First-principles data

Q: What does BLYP give for Sn5Ge7 (#8)?
A: The volume is 31.6 Å³ per atom.

Q: What does Tersoff (force field) give for SiGe (P63mc) (-1.5% biaxial strain in the (0001) plane)?
A: The volume is 20.8 Å³ per atom.

Task: estimate the r²SCAN result for argutite (germanium dioxide).
Answer: volume 9.3 Å³ per atom
In experiments on it, the volume is 9.20 Å³/atom (diffraction).

Task: estimate the PBE+D3(BJ) result for MgBrI (#156).
Answer: volume 29.9 Å³ per atom

Task: estimate the WC result for YKS2 (#166) (+1% uniaxial strain along [11-20]).
Answer: volume 25.3 Å³ per atom
When unstrained YKS2 (R-3m) is measured, the volume is 25.54 Å³/atom (293 K, diffraction).

Task: estimate the r²SCAN result for ordered Mg0.5Cd0.5ZnSiO4 (#5) (-0.5% biaxial strain in the (010) plane).
Answer: volume 12.0 Å³ per atom

Task: estimate the GGA-PBEsol result for ordered W0.5Mo0.5Al5 (#149).
Answer: volume 15.2 Å³ per atom

Task: estimate the GGA-PBE result for Bi2ZnO6 (#31) (-1.2% uniaxial strain along [010]).
Answer: volume 14.0 Å³ per atom